First-principles data

At the HSE06 level, K2TlAgH4 (Imm2) shows an electron effective mass of 0.47 m0. In the lab, Al0.6Ga0.4N (alloy, wurtzite, P63mc) shows a band gap of 4.72 eV (film, 295 K, optical transmission). At the HSE06 level, Ga2Al3N5 (Imm2) shows a theoretical band-gap energy of 4.41 eV. According to EAM (force field), the (1 1 0) PdAu8 surface (I4/mmm) (slab thickness = 6.1 Å) has a surface energy σ of 1.03 J/m^2. According to r²SCAN, AgZn2GaSe4 (I-42m) has a theoretical largest gap near E_F of 1.268 eV and a theoretical highest occupied to lowest unoccupied eigenvalue gap of 1.268 eV. According to MACE-MPA-0 (machine-learned potential), Mg3Au2Ag2 (R-3m) has a bulk elastic modulus of 67 GPa. At the SevenNet-0 (machine-learned potential) level, Pb substituting for Si in FeSi2 (P4/mmm) (1 in 16) shows a substitution energy of 3.13 eV. At the LDA+U level, the (1 0 0) VBiO3 surface (Pnma) (slab thickness = 8.4 Å) shows a magnetic moment of 0.40 μB per atom. At the r²SCAN level, Pb3Sn2SSe4 (I4/mmm) shows an a-axis lattice constant of 4.297 angstrom and a c lattice constant of 30.38 angstrom.